Calculated properties

| compound | symmetry | case | method | remark | result | observed |
|---|---|---|---|---|---|---|
| CoFe (010) surface | Cmmm | film 12.1 angstroms in thickness | GGA-PBE | - | average DOS within approximately ±0.2 eV of the Fermi level 0.908 states/eV per atom; spin polarisation near the Fermi level -63.94 %; largest atomic spin magnetic moment 2.874 Bohr magnetons | - |
| TiO2 (001) surface | Pnma | film 9.1 angstroms in thickness | HSE06 hybrid DFT | - | E_vac − E_VBM 7.58 eV | TiO2 (P42/mnm): ionisation energy 7.36 eV (single crystal, (001) face, photoelectron spectroscopy) |
| monoclinic ZrO2 | P21/c | neutral O vacancy (3-fold site), 24-atom cell, O-rich | GGA-PBEsol | - | formation enthalpy 6.29 eV | - |
| LiRuIn2 | Fm-3m | - | GGA-PBE | - | average DOS within approximately ±0.4 eV of the Fermi level 0.502 states/eV per atom | - |
| GeSi4C | P3m1 | Bi_Ge defect, site fraction 1/4 | GGA-PBEsol | - | substitutional energy 2.20 eV | - |
| AuPdSn2 (11-20) surface | P-3m1 | film 6.3 angstroms in thickness | GGA-PBEsol | doubtful: it includes the strain energy of another functional's geometry | surface energy 0.93 J/m² | - |
| Ni (001) surface | Fm-3m | film 5.3 angstroms in thickness | vdW-DF-cx | - | average DOS within approximately ±0.2 eV of the Fermi level 1.711 states/eV per atom; spin polarisation near the Fermi level -78.02 %; largest atomic spin magnetic moment 0.734 Bohr magnetons | - |
| NbMoS2Se2 | P-6m2 | - | GFN1-xTB (tight binding) | doubtful: it relaxed to a cell whose proportions differ from the given one's by over 8% | volume 17.6 A^3/atom | - |
| BN | - | (110) film, about 8 Å thick | PBE0@PBE | - | electron affinity 3.29 eV | - |
| In5GaSe6 | Cm | 2D sheet, number of layers: 2 | PBE+D3(BJ) | doubtful | electron affinity 4.63 eV | - |
| In2GaAlSb4 (010) surface | Cm | film 11.4 angstroms in thickness | GGA-PBE | - | average distance from each atom to its closest neighbor 2.733 Å; film thickness (nucleus to nucleus) 9.795 Å; smallest interatomic separation 2.663 Å | - |
| MgZnAl8Hf2N12 | Cm | - | GGA-PBE | doubtful: it includes the strain energy of another functional's geometry | E_f -1.34 eV atom⁻¹ | - |
| InGaSb2 | P3m1 | Sn substituting for Sb (next to 1 Ga and 3 In), 5.56% Sn | GGA-PBE | - | a 4.521 Å; unit-cell edge length c 7.516 Å; average bond length at the dopant site (4 nearest neighbors) 2.769 Å; change in average atomic volume 0.006 % | - |
| VSnSe4 | P2/m | - | optB88-vdW | doubtful: it includes the strain energy of another functional's geometry | E_f -0.46 eV atom⁻¹ | - |
| VNbO4 (010) surface | P2_1/c | film 9.4 angstroms in thickness | GGA-PBEsol | - | average distance from each atom to its closest neighbor 1.887 Å; film thickness (nucleus to nucleus) 9.112 Å; smallest interatomic separation 1.793 Å | - |
| ZrV2N3 (10-10) surface | P-3m1 | film 5.2 angstroms in thickness | MACE-MPA-0 (machine-learned potential) | - | surface energy 1.69 J/m² | - |
| NbMo3S7Se | P3m1 | P_S defect (site 6 of 7), site fraction 1/21 | PBE+D3(BJ) | - | a 3.201 Å; unit-cell edge length c 24.12 Å; average bond length at the dopant site (3 nearest neighbors) 2.459 Å; change in average atomic volume -0.162 % | - |
| InAlNSb | R3m | F_i^{0} defect, 28-atom supercell, referenced to the pure elements | DFT-LDA | - | formation enthalpy -3.66 eV | - |
| MnP-type NiSi | Pnma | As_Si defect, dopant: As, 12.5% | GGA-PBEsol | - | a 5.128 Å; unit cell dimension b 3.381 Å; unit-cell edge length c 5.555 Å; average bond length at the dopant site (8 nearest neighbors) 2.461 Å; change in average atomic volume 1.966 % | - |
| C40 NbSi2 | P6222 | - | GGA-PBEsol | - | E_f -0.66 eV atom⁻¹ | formation enthalpy -138 kJ/mol (298 K) |
| SnSSe | C2/m | 2D sheet, number of layers: 2 | r2SCAN+D3(BJ) | - | average distance from each atom to its closest neighbor 2.614 Å; thickness between the outermost atoms 9.319 Å; average layer spacing d_avg 6.115 Å | - |
| FeNi3B2 | Fmm2 | - | GGA-PBEsol | not the ground state | total magnetic moment per atom 0.30 μB/atom | - |
| GaAl4Sb5 (010) surface | Imm2 | film 10.9 angstroms in thickness | rev-vdW-DF2 | - | E_vac − E_VBM 4.86 eV | - |
| Zn2SeTe | P3m1 | neutral Se-on-Zn antisite (next to 1 Se and 3 Te), 36-atom cell, from the pure elements | PET-MAD-S 1.6+D3(BJ) (machine-learned potential) | - | formation enthalpy 3.15 eV | - |